{"formula": "orthorhombic Ba3Ho2P4S16", "sg": "#60", "xc": "HSE", "V/N [Å³ per atom]": 25.5, "observed": "volume 24.58 Å³/atom (293 K, diffraction)"}
{"formula": "monoclinic SnGeS3", "sg": "#14", "xc": "HSE", "E_form [eV per atom]": -0.42}
{"formula": "cubic Ce3Pd3Bi4", "sg": "#220", "xc": "LDA", "E_form [eV per atom]": -0.79}
{"formula": "tetragonal potassium hydrogen difluoride", "xc": "revPBE+D3", "unit-cell edge length a [angstrom]": 5.752, "unit cell dimension c [angstrom]": 6.931, "observed": "a = 5.68, c = 6.82 Å (F5_2 type)"}
{"formula": "Laves phase CsBi2", "sg": "#227", "xc": "BLYP", "E_form [eV per atom]": -0.25}
{"formula": "NiTa2O6", "sg": "P42/mnm", "case": "on the r2SCAN+U structure", "xc": "LC-ωPBE", "computed smallest direct band-gap energy E_g,dir [eV]": 9.95}
{"formula": "cubic CeSn3", "sg": "#221", "xc": "r2SCANh", "spin magnetic moment of Ce [μ_B]": 1.01}
{"formula": "L12-ordered Mn3Ir", "xc": "r2SCAN+rVV10", "V/N [Å³ per atom]": 13.7}
{"formula": "orthorhombic lithium perchlorate (LiClO4)", "sg": "#62", "xc": "MS2", "unit-cell edge length a [angstrom]": 8.625, "lattice constant b [angstrom]": 6.833, "unit cell dimension c [angstrom]": 4.848, "observed": "a = 8.657, b = 6.913, c = 4.832 Å (diffraction, on the paper's own axes)"}
{"formula": "cubic Tl3TaS4", "sg": "#217", "xc": "SCAN", "unit-cell edge length a [angstrom]": 7.709, "observed": "a = 7.67 Å (diffraction)"}
{"formula": "γ′-tetrairon nitride", "xc": "B3LYP", "V/N [Å³ per atom]": 11.5, "observed": "Fe4N (P-43m): volume 10.89 Å³/atom (diffraction)"}
{"formula": "orthorhombic strontium hafnate", "sg": "#62", "xc": "HSE06+D3", "E_form [eV per atom]": -3.57, "observed": "formation enthalpy -1784 kJ/mol (298 K, Kubaschewski's thermochemical tables)"}
{"formula": "orthorhombic neodymium(III) telluride (Nd2Te3)", "sg": "#62", "case": "r2SCAN+rVV10 optimized structure", "xc": "r2SCAN0", "remark": "4f levels left out", "computed bandgap [eV]": 1.16, "observed": "Nd2Te3 (phase not stated): band gap 0.8 eV"}
{"formula": "grossular (Ca3Al2Si3O12)", "xc": "optB86b-vdW", "shear modulus of a randomly oriented polycrystal [GPa]": 102, "Young's modulus (isotropic average) [GPa]": 253, "orientation-averaged Poisson's ratio": 0.240, "C11 [GPa]": 308, "C12 [GPa]": 89.3, "C13 [GPa]": 89.3, "observed": "shear modulus 108.9 GPa (cubic garnet, single crystal, Brillouin spectroscopy), Poisson's ratio 0.24 (grossular, isotropic mean value for mineral), C11 321.7 GPa (grossular, garnet, single crystal, 298 K, 99 mol% grossular), C12 91.2 GPa (grossular, garnet, single crystal, 298 K, 99 mol% grossular)"}
{"formula": "HgCr2Se4", "sg": "Fd-3m", "xc": "r2SCAN+D3", "remark": "D3 may have made this false", "sound velocity, longitudinal [km s⁻¹]": 4.11, "transverse speed of sound [km s⁻¹]": 2.01, "Debye temp. [K]": 237, "observed": "Debye temperature 540 K (spinel, high temperature range)"}
{"formula": "Cr2O3", "sg": "R-3c", "xc": "B3LYP", "low-frequency dielectric constant": 11.1, "observed": "static permittivity 12"}